Simulation summary

When orthorhombic PdSe2 (space group Pbca) is calculated with r²SCAN+rVV10 (remark: without LO-TO splitting), the maximum zone-center phonon frequency (no LO-TO splitting) is 266 cm⁻¹. As measured, PdSe2 (Pbca) has a highest zone-centre phonon of 271.5 cm⁻¹ (orthorhombic puckered pentagonal layered, 300 K, Raman).

We ran r2SCAN on orthorhombic SrY2O4 (space group Cmcm, No. 63) (remark: without LO-TO splitting) and found that its maximum zone-center phonon frequency (no LO-TO splitting) is 601 cm⁻¹.

When hexagonal CaZn5 (space group P6/mmm, No. 191) is calculated with r2SCAN (remark: without LO-TO splitting), the maximum zone-center phonon frequency (no LO-TO splitting) is 235 cm⁻¹.

When orthorhombic BaBiO3 (space group Imma, No. 74) is calculated with r2SCAN (remark: has imaginary modes; without LO-TO splitting), the maximum zone-center phonon frequency (no LO-TO splitting) is 488 cm⁻¹. Measurements on BaBiO3 (monoclinic distorted perovskite, C2/m) find a highest zone-centre phonon of 570 cm⁻¹ (Raman scattering).

When Cd3BeS4 (space group I-42m) is calculated with r2SCAN (remark: without LO-TO splitting), the maximum zone-center phonon frequency (no LO-TO splitting) is 484 cm⁻¹.

We ran r2SCAN on Ba2ZrF8 (space group Pnma) (remark: without LO-TO splitting) and found that its maximum zone-center phonon frequency (no LO-TO splitting) is 529 cm⁻¹.

When monoclinic Na3GeTe3 (space group P21/c, No. 14) is calculated with r²SCAN+rVV10 (remark: without LO-TO splitting), the maximum zone-center phonon frequency (no LO-TO splitting) is 273 cm⁻¹.

When trigonal TlAgHfCl6 (space group P-31c, No. 163) is calculated with r²SCAN+rVV10 (remark: has imaginary modes; without LO-TO splitting), the maximum zone-center phonon frequency (no LO-TO splitting) is 325 cm⁻¹.

We ran r²SCAN+U on monoclinic NiFe2(PO4)2 (space group P21/c, No. 14) (remark: without LO-TO splitting) and found that its maximum zone-center phonon frequency (no LO-TO splitting) is 1132 cm⁻¹.

When LaAl(PO4)2 (space group P-3) is calculated with r2SCAN (remark: without LO-TO splitting), the maximum zone-center phonon frequency (no LO-TO splitting) is 1130 cm⁻¹.

When monoclinic double perovskite Sr2InNbO6 is calculated with r2SCAN (remark: without LO-TO splitting), the maximum zone-center phonon frequency (no LO-TO splitting) is 792 cm⁻¹.

When monoclinic PdNb2O6 (space group C2/c, No. 15) is calculated with r2SCAN (remark: without LO-TO splitting), the maximum zone-center phonon frequency (no LO-TO splitting) is 894 cm⁻¹.

We ran r²SCAN+rVV10 on Cs2PtI6 (space group Fm-3m) (remark: without LO-TO splitting) and found that its maximum zone-center phonon frequency (no LO-TO splitting) is 177 cm⁻¹. When Cs2PtI6 (Fm-3m) is measured, the highest zone-centre phonon is 180 cm⁻¹ (powder, far-infrared ATR-FTIR).

We ran r2SCAN on Ag2Cu2TeO6 (space group C2/m) (remark: without LO-TO splitting) and found that its maximum zone-center phonon frequency (no LO-TO splitting) is 645 cm⁻¹.

When MgMnVF6 (space group P42nm) is calculated with r²SCAN+U (remark: without LO-TO splitting), the maximum zone-center phonon frequency (no LO-TO splitting) is 535 cm⁻¹.

We ran r2SCAN on hexagonal Y5Ir3 (space group P63/mcm, No. 193) (remark: has imaginary modes; without LO-TO splitting) and found that its maximum zone-center phonon frequency (no LO-TO splitting) is 232 cm⁻¹.

We ran r²SCAN+rVV10 on triclinic CaPO3F·2H2O (space group P-1, No. 2) (remark: without LO-TO splitting) and found that its maximum zone-center phonon frequency (no LO-TO splitting) is 3686 cm⁻¹.

When monoclinic BaAuO2 (space group C2/m, No. 12) is calculated with r2SCAN (remark: without LO-TO splitting), the maximum zone-center phonon frequency (no LO-TO splitting) is 593 cm⁻¹.

When hexagonal Sm3CuSiS7 (space group P63, No. 173) is calculated with r2SCAN (remark: without LO-TO splitting), the maximum zone-center phonon frequency (no LO-TO splitting) is 557 cm⁻¹.

We ran r2SCAN on orthorhombic CoGe2 (space group Cmce, No. 64) (remark: without LO-TO splitting) and found that its maximum zone-center phonon frequency (no LO-TO splitting) is 294 cm⁻¹.

We ran r2SCAN on orthorhombic Ag2AuPS4 (space group Fmm2, No. 42) (remark: has imaginary modes; without LO-TO splitting) and found that its maximum zone-center phonon frequency (no LO-TO splitting) is 563 cm⁻¹.

We ran r²SCAN+U on orthorhombic Ca3Ni2O7 (space group Cmc21, No. 36) (remark: without LO-TO splitting) and found that its maximum zone-center phonon frequency (no LO-TO splitting) is 571 cm⁻¹.

When tetragonal UNCl (space group P4/nmm, No. 129) is calculated with r²SCAN+U (remark: without LO-TO splitting), the maximum zone-center phonon frequency (no LO-TO splitting) is 569 cm⁻¹.

We ran r2SCAN on cubic Ca3SiO (space group Pm-3m, No. 221) (remark: has imaginary modes; without LO-TO splitting) and found that its maximum zone-center phonon frequency (no LO-TO splitting) is 353 cm⁻¹.